Computed values

crystal	space group	functional	average volume per atom [Å³ per atom]	measured
CoCrN2	Pna2_1, No. 33	r²SCAN	11	-
Ca2GeSiN4	Cm, No. 8	r2SCANh	13	-
K2CuGaP2	P42/m	HSE06	26	-
Na5Co2F12	P1, No. 1	r2SCAN+U	12	-
VTcCl6	P1, No. 1	r2SCAN+rVV10	22	-
Cs3P11	Pbcn, No. 60	HSE06	34	-
delta-zirconium dihydride	Fm-3m, No. 225	PBE	9	ZrH2 (I4/mmm): volume 9.13 Å³/atom (diffraction)
uzonite (tetraarsenic pentasulfide)	-	r2SCAN+D4	26	volume 25.16 Å³/atom (diffraction)